ScCoB2 (Amm2, orthorhombic) was studied in DFT (r2SCAN) (remark: doubtful: it relaxed to a cell whose proportions differ from the given one's by over 8%), where its bulk modulus equals 151 GPa.

Within MACE-MPA-0 (machine-learned potential), Mo2Fe3Co2Ni3 (Pc) (2 + 2 superlattice) is found to have a bulk modulus of 179 GPa.

Within CHGNet 0.3.0 (machine-learned potential), tiemannite (mercuric selenide) is found to have a bulk modulus of 45 GPa. Experimentally, it has a bulk modulus of 51.66 GPa (ultrasonic elastic constants).

Within DFT (r2SCAN), Ni2BC (C2/m, monoclinic) (superlattice with 2/2 periodicity) is found to have a bulk modulus of 232 GPa.

HfNbPt2Si2 (Pmn21, orthorhombic) was studied in PET-MAD-S 1.6 (machine-learned potential), where its bulk modulus equals 197 GPa.

Within SevenNet-0 (machine-learned potential), CoRuNiAl (P4/mmm, tetragonal) (superlattice with 2/2 periodicity) is found to have a bulk modulus of 195 GPa.

Pt2Mo-type MoNi2 was studied in DFT-PBEsol, where its bulk modulus equals 261 GPa.

Within PET-MAD-S 1.6 (machine-learned potential), Cu2InAlS2TeSe (P1, triclinic) (superlattice with 1/1 periodicity) is found to have a bulk modulus of 63 GPa.